{"compound": "WMnNi2", "space_group": "I4/mmm", "method": "r²SCAN", "near-Fermi-level density of states (DOS, window half-width ≈ 0.2 eV) [states/eV per atom]": 0.558, "Fermi velocity averaged over the Fermi surface [10⁵ m/s]": 3.740, "spin polarization near the Fermi level [%]": -27.58, "maximum local spin moment [μ_B]": 2.628}
{"compound": "Ru2NiAl3", "space_group": "P4/mmm, no. 123", "method": "r²SCAN", "formation energy [eV per atom]": -0.73}
{"compound": "ordered HfS1.5Se0.5", "space_group": "Pm, no. 6", "method": "rVV10", "mean atomic volume [Å^3/atom]": 23.6}
{"compound": "ZnAs2", "space_group": "Pna21", "method": "GGA-PBEsol", "energy at which optical absorption first reaches 10 per micrometre [eV]": 1.572, "reflectivity R(λ = 589 nm) [%]": 43.73, "real part of the complex refractive index at 589 nm": 4.360, "Im(ñ) at 589 nm": 1.505, "real part of the complex refractive index at 193 nm": 1.287, "Im(ñ) at 193 nm": 2.522}
{"compound": "Sc8N5", "space_group": "R-3m, no. 166", "system": "neutral vacancy on the Sc sublattice (VSc) (site 3 of 4), in the scandium-rich limit, using a cell of 52 atoms", "method": "PET-OMat-S (machine-learned potential)", "formation energy E_f [eV]": 4.77}
{"compound": "SrMgZn2Si2", "space_group": "P-3m1, no. 164", "method": "MACE-MPA-0 (machine-learned potential)", "formation energy [eV per atom]": -0.26}
{"compound": "NaYTl2Cl6", "space_group": "R-3, no. 148", "system": "(10-10) facet, 8.7 Å thick film", "method": "HISS", "computed minimum direct band gap [eV]": 5.192}
{"compound": "ordered Bi2Mo0.5W0.5O6", "space_group": "C2, no. 5", "method": "HSEsol", "computed energy gap [eV]": 3.00, "lab value": "Bi2Mo0.5W0.5O6 (alloy, Pca21): band gap = 2.59 eV (diffuse reflectance)"}
{"compound": "rock-salt lithium fluoride", "method": "PET-MAD-S 1.6 (machine-learned potential)", "mean atomic volume [Å^3/atom]": 8.0, "lab value": "volume = 8.17 Å³/atom (diffraction)"}
{"compound": "ScZr3Co8", "space_group": "R3m, no. 160", "system": "substitutional Ti on the Sc site (TiSc), 1/4 substitution", "method": "GGA-PBEsol", "near-Fermi-level density of states (DOS, window half-width ≈ 0.4 eV) [states/eV per atom]": 1.256}
{"compound": "ordered PbSe0.5Te0.5", "space_group": "I41/amd, no. 141", "system": "neutral vacancy on the Pb sublattice (VPb), 32-atom cell, chemical potentials of the pure elements", "method": "HSE06", "remark": "doubtful: it includes the strain energy of another functional's geometry", "formation energy E_f [eV]": 2.56}
{"compound": "magnesium sulfide", "space_group": "I-43m, no. 217", "method": "LDA", "mean atomic volume [Å^3/atom]": 27.5, "lab value": "MgS (Fm-3m): volume = 17.61 Å³/atom (diffraction)"}